Calculated properties

At the EAM (force field) level, AgAl4 [C2/m] shows an atomic volume of 17 Å³ per atom.
According to PBEsol, the (110) face of CdSr [Pm-3m] (14.0 Å film) has a surface formation energy of 0.6 J/m2.
According to PBEsol, the (010) face of MoSi2C3 [Imm2] (14.4 Å film) has a D(E) averaged from about 0.2 eV below to about 0.2 eV above EF of 0.389 states/eV per atom.
According to PBE+D3(BJ), VWS3Se [P3m1] has a D(E) averaged from about 0.4 eV below to about 0.4 eV above EF of 0.274 states/eV per atom, a spin polarisation in the vicinity of the Fermi level of -15.26 % and a maximum local spin moment of 0.654 μ_B.
At the PBEsol level, pyrite-type palladium diantimonide shows a D(E) averaged from about 0.4 eV below to about 0.4 eV above EF of 0.339 states/eV per atom.
At the SevenNet-l3i5 (machine-learned potential) level, a neutral Mo vacancy in 3R-MoSe2 [R3m] (36-atom cell, Se-rich) (remark: doubtful: it includes the strain energy of another functional's geometry) shows an E_form of 1.5 eV.
According to r²SCAN, Mo at the Hf position (Mo_Hf) in Hf2Ta2CN3 [P-6m2] (1 in 8) has a substitution energy E_sub of 2.7 eV.
According to PBE, the (11-20) face of Cd4As2S [P3m1] (4.4 Å film) has an ionisation energy of 5.2 eV.
At the PBE level, HfNb3C4 [R-3m] shows a D(E) averaged from about 0.4 eV below to about 0.4 eV above EF of 0.335 states/eV per atom.
According to PBE, the (100) face of Fe2Ru [Fmmm] (4.3 Å film) has a mean nearest-neighbor separation of 2.415 Å, a z_max − z_min of the slab's atomic positions of 2.689 Å and a closest atom–atom distance of 2.381 Å.
According to TPSS, a two-dimensional structure of ordered SnS0.5Se1.5 [Pc] (2 layers) (remark: doubtful) has an electron affinity of 5.1 eV.
According to revPBE, Cl substituting for S in 2H-MoS2 [P63/mmc] (1 in 16) has a calculated largest spacing between adjacent energy levels near the Fermi level of 0.527 eV and a calculated energy gap between occupied and unoccupied states of 0.000 eV.
According to PBEsol, Cu substituting for Zn in CsCl-type LaZn [Pm-3m] (1 in 16) has a substitution energy E_sub of 0.5 eV.
According to r²SCAN, a neutral Hf interstitial in HfPtBi [I4mm] (27-atom cell) has a D(E) averaged from about 0.4 eV below to about 0.4 eV above EF of 0.582 states/eV per atom.
According to PBE0@PBE, a neutral vacant Al site (Va_Al) (site 1 of 2) in ordered Ga0.25Al0.75N [P-42m] (under -3% of biaxial strain in the (001) plane, 32-atom cell) has a calculated largest spacing between adjacent energy levels near the Fermi level of 2.225 eV, a calculated energy gap between occupied and unoccupied states of 1.579 eV, a total spin magnetic moment of the cell of 3 μ_B and a maximum local spin moment of 0.224 μ_B. As measured, Ga0.25Al0.75N (alloy, wurtzite, P63mc) has a band gap of 5.25 eV (film, 300 K, deep-UV photoluminescence).
According to PBEsol, C at the N position (C_N) (site 2 of 4) in Nb5Hf3N8 [Pmm2] (1 in 16) has a substitution energy E_sub of 1.6 eV.
According to PBE, In at the Co position (In_Co) (4-fold site) in tricobalt tetroxide [I41/amd] (1 in 12) (remark: doubtful: the cells may be in different spin or electronic states, so their differences needn't come from the stated change) has a unit-cell edge length a of 5.788 Å, a cell length c of 8.187 Å, a ⟨dNN⟩ (dopant site, 4-fold coordination) of 2.060 Å and a relative variation of the volume per atom of 5.811 %.
At the PBEsol level, the (11-20) surface of θ-TaN [P-6m2] (5.9 Å film) shows a mean nearest-neighbor separation of 2.103 Å, a z_max − z_min of the slab's atomic positions of 4.179 Å and a closest atom–atom distance of 2.047 Å.
At the PBEsol level, cadmium germanium nitride [P3m1] shows a bulk modulus B0 of 129 GPa.
At the PBE0@PBE level, GaAl2AsSb2 [Imm2] shows a calculated minimum vertical band gap of 1.897 eV.
According to PBEsol, the (010) face of m-lanthanum niobate (11.4 Å film) has an electron affinity of 3.2 eV.
According to PBEsol, the (010) face of niobium(V) oxide [Pmmn] (13.0 Å film) has a surface formation energy of 0.8 J/m2.
At the r²SCAN+D3(BJ) level, TaHfTe4 [P-3m1] shows a unit-cell edge length a of 3.829 Å and a cell length c of 13.57 Å.
According to HSE06, Sb substituting for Sn (site 2 of 2) in TiSn2S3Se3 [P3m1] (1 in 8) (remark: doubtful) has a total spin magnetic moment of the cell of 0.500 μ_B and a maximum local spin moment of 0.073 μ_B.